DFT results

| Crystal | Space group | System | Functional | Remark | Result | measured |
|---|---|---|---|---|---|---|
| AlGeH$_3$CO$_3$ | R$\bar{3}$ | - | r²SCAN+D4 | - | formation energy -1.49 eV/atom | - |
| FeTcV$_2$(110) | Fm$\bar{3}$m | - | r2SCAN | - | work function 4.67 eV | - |
| Ca$_2$O$_6$PbZr | P2$_1$/c | - | HSE06 | - | theoretical least direct gap 2.63 eV; theoretical band gap with spin-orbit coupling 2.62 eV | - |
| Al$_2$SiTi | I$\bar{4}$m2 | - | r2SCAN | - | net magnetic moment 0.00 μB/atom | - |
| murashkoite (iron monophosphide) | - | - | r2SCAN | - | volume 11.3 Å³/atom | volume = 11.80 Å³/atom (diffraction) |
| AgAl$_2$CuO$_4$ | R$\bar{3}$m | - | r²SCAN+rVV10 | - | shear modulus 70 GPa; Young's modulus 188 GPa | - |
| Cu$_3$Sb$_4$Y$_3$ | I$\bar{4}$3d | - | r²SCAN+rVV10 | - | shear modulus 58 GPa; Young's modulus 141 GPa | - |
| As$_2$Ga$_4$In$_4$O$_{26}$Te$_3$ | R$\bar{3}$ | - | r²SCAN+rVV10 | - | volume 11.2 Å³/atom | - |
| Cs$_2$H$_6$NaY | Fm$\bar{3}$m | - | HSE06 | - | theoretical band gap 3.93 eV | - |
| ordered K$_{0.5}$Na$_{0.5}$BaB$_6$Se(001) | I$\bar{4}$m2 | - | r2SCAN | may be polar | surface energy 0.57 J/m2 | - |
| Bi$_2$MgS$_4$ | Pnma | - | r2SCAN | - | density 5.07 g/cm³; energy above competing phases 45 meV/atom; cohesive energy 3.33 eV/atom | - |
| Rb$_2$S$_9$Sc$_6$ | P$\bar{3}$1m | - | r2SCAN | - | shear modulus 31 GPa; Young's modulus 79 GPa | - |
| Li24CuZn7P4 | P3m1 | (0001) surface | r2SCAN | - | adsorption energy of whole N2 in r2SCAN -1.44 eV | - |
| HfWC2 | P63/mmc | - | r2SCAN | - | density 14.35 g/cm³; energy above competing phases 17 meV/atom; cohesive energy 8.03 eV/atom; states at Fermi level 0.02 per eV per atom | - |
| SbV$_2$ | I4/mmm | - | r2SCAN | - | largest atomic moment 1.82 μB; magnetisation 0.00 T; size of the spin polarisation at Fermi level 0.00 % | - |
| Nd2Ni2In | Immm | - | r2SCAN | - | volume 21.4 Å³/atom | - |
| BaSr4O5 | P63/mmc | - | HSE06 | - | theoretical least direct gap 4.61 eV | - |
| Ca3Cu4MgN4 | P-4m2 | - | r2SCAN | - | density 4.39 g/cm³; cohesive energy 4.15 eV/atom | - |
| Bi$_2$Mo$_2$Ta$_3$ | P4/mmm | - | r2SCAN | - | formation energy -0.04 eV/atom | - |
| TiO$_2$ (titania) | Pbcn | - | r2SCAN | - | mean surface energy of the equilibrium shape 0.83 J/m²; share of the equilibrium shape on its main form of face 49 %; flatness of the equilibrium shape 1.2; elongation of the equilibrium shape 1.18; sphericity of the equilibrium shape 0.92; formation energy of a 5 nm particle -3.204 eV per atom | TiO2 (rutile, P42/mnm): mean surface energy = 2.2 J/m² (calorimetry) |
| AlGa$_{11}$O$_{18}$ | Cm | - | HISS | - | theoretical band gap by HISS 5.59 eV | - |
| Ge$_4$O$_9$Tl$_2$ | P6$_3$/m | - | r2SCAN | - | formation energy -1.61 eV/atom | - |
| Co$_2$Si$_2$Y | I4/mmm | - | r²SCAN, from the Fermi surface | - | mean plasma frequency 4.07 eV | - |
| antifluorite cuprous sulfide | - | - | r2SCAN | - | formation energy -0.12 eV/atom | Cu2S (P21/c): formation enthalpy = -81 kJ/mol (298 K, thermochemical tables) |
| MgN$_2$Zr | R$\bar{3}$m | point defect $\mathrm{Vac_{N}}^{×}$ | r²SCAN with the RPA's correction | - | energy of a vacancy of N with the RPA's correction 3.67 eV | - |
| Mg$_4$N$_2$O | R3m | - | r²SCAN+rVV10 | - | net magnetic moment 0.00 μB/atom | - |
| HfO2 | P-3m1 | - | r²SCAN+rVV10 | - | net magnetic moment 0.00 μB/atom | - |
| BiScO4 | P2/c | (101) surface | r²SCAN+rVV10 | about 1.3 eV less on a face of like energy | semilocal ionisation energy 7.09 eV; semilocal electron affinity 5.52 eV | - |
| Ba$_6$MnNb$_4$O$_{18}$ | R$\bar{3}$m | - | r2SCAN | - | volume 13.9 Å³/atom | - |
| Ba$_3$Ge$_4$S | I4/mcm | - | r2SCAN | - | volume 30.4 Å³/atom | - |
| Mg$_9$MnO$_{10}$(010) | Cmmm | - | r²SCAN+U | - | surface energy 1.03 J/m2 | - |
| F$_6$Li$_2$Nb | P$\bar{3}$1m | - | r2SCAN | the magnetic order is undecided | net magnetic moment 0.11 μB/atom | - |